Calculated properties

Crystal  Space group  System  measured  Functional  Remark  Result
cubic mercury vanadium aluminum selenide (HgVAl₄Se₈)  F4̄3m  -  -  PBE  -  magnetization M 0.21 μ_B/atom
trigonal GeO₄Si  P321  -2.4% equibiaxial strain in (0001)  -  PBE  -  electron effective mass 0.56 m_0
rhombohedral Ge₃N₈Sn₃  R3  -  -  PBE0  -  calculated direct band gap 2.678 eV
orthorhombic tantalum niobium carbide (TaNb₂C₃)  Immm  -2.4% equibiaxial strain in (100)  -  PW91  -  density of electronic states g(E) within roughly 0.2 eV on either side of the Fermi level 0.331 states/eV per atom
ZrS₂ (zirconium disulfide)  -  ultrathin sheet, +1% in-plane biaxial strain  -  PBE  -  lowest optical phonon frequency at Γ (imaginary shown as negative) 142.6 cm⁻¹
2H-tin disulfide  -  ε_biax = +3% in the (0001) plane, all other strains zero  -  PBE+D3(BJ)  -  mean nearest-neighbour (NN) spacing 2.616 angstrom; shortest S–neighbor distance in the first coordination shell 2.616 angstrom; first-shell S bond distance (max.) 2.616 angstrom
tetragonal NbAs (niobium arsenide)  I4₁md  -  -  MACE-MPA-0 (machine-learned potential)  -  enthalpy of formation -0.65 eV/atom
tetragonal intermetallic Ta₂NbRu₃  P4/mmm  -  -  PBEsol  -  cell volume per atom 15.6 Å³ per atom
NaCr2O4  Imma  -  -  PBEsol  not the ground state  calculated Eg 0.00 eV
orthorhombic intermetallic FeCoMnNi  Pmmm  uniaxially strained by -2% along [100]  -  LDA  -  density of electronic states g(E) within roughly 0.2 eV on either side of the Fermi level 1.516 states/eV per atom; mean Fermi velocity ⟨vF⟩ 2.367 10⁵ m/s; spin polarization near EF 36.51 %; highest spin magnetic moment among all atomic sites 1.542 Bohr magnetons
trigonal C₄Mo₃Si₂Ti₃  P3m1  -  -  AM05  -  density of electronic states g(E) within roughly 0.4 eV on either side of the Fermi level 0.491 states/eV per atom
hcp rhodium  P6₃/mmc  -  -  GFN1-xTB (tight binding)  without LO-TO splitting  highest optical phonon frequency at Γ 179 cm⁻¹
cubic Cd (cadmium)  Fm3̄m  -  Cd (P63/mmc): bulk modulus = 49.03 GPa (298 K)  RPBE  -  bulk modulus 58 GPa
monoclinic molybdenum tungsten boride (MoWB₈)  C2/m  -  -  PET-MAD-S 1.6 (machine-learned potential)  -  lowest optical phonon frequency at Γ (imaginary shown as negative) 168.7 cm⁻¹
orthorhombic AlAsIn₂Sb₂  Imm2  under 3 GPa  -  PET-OMAD-S (machine-learned potential)  -  cell volume per atom 28.7 Å³ per atom
orthorhombic O₈P₂Te  Pnnm  relaxed from P21/c  -  PBE+D3(BJ)  -  structural energy difference relative to the Pnnm form 0.01 meV per atom
cubic strontium zirconium titanium oxide (Sr₂ZrTiO₆)  Fm3̄m  -  -  PBE  -  cell volume per atom 13.3 Å³ per atom
trigonal As₂Ga₃Sb  P3m1  -  -  r²SCANh  -  calculated direct band gap 0.464 eV
2H-tungsten diselenide  P6₃/mmc  -  WSe2 (monolayer, P63/mmc): hole mass = 0.45 m_e (monolayer, temperature dependence of Shubnikov-de Haas oscillation amplitude)  rVV10  -  directionally averaged hole effective mass (harmonic mean) 0.885 m_0
trigonal AlAsSb₂Te₅  P3m1  -  -  r²SCAN+rVV10  doubtful  density of electronic states g(E) within roughly 0.2 eV on either side of the Fermi level 0.179 states/eV per atom
tetragonal Al₂AsP  P4̄m2  uniaxially strained by -1.5% along [110]  -  PBE  without LO-TO splitting  highest optical phonon frequency at Γ 406 cm⁻¹
rhombohedral LiBiO₃ (lithium bismuthate)  R3̄c  cell parameters taken from LiNbO₃  -  SevenNet-0 (machine-learned potential)  without LO-TO splitting  highest optical phonon frequency at Γ 701 cm⁻¹
tetragonal LuTaO₄ (lutetium tantalate)  P4̄2₁m  -  -  r2SCAN  -  energy relative to the Cmmm ordering -48.17 meV per atom
rhombohedral CdSiAs₂ (cadmium silicon arsenide)  R3m  -  CdSiAs2 (I-42d): formation enthalpy = -74.5 kJ/mol, or -0.193 eV/atom  PBE  doubtful: it includes the strain energy of another functional's geometry  enthalpy of formation 0.06 eV/atom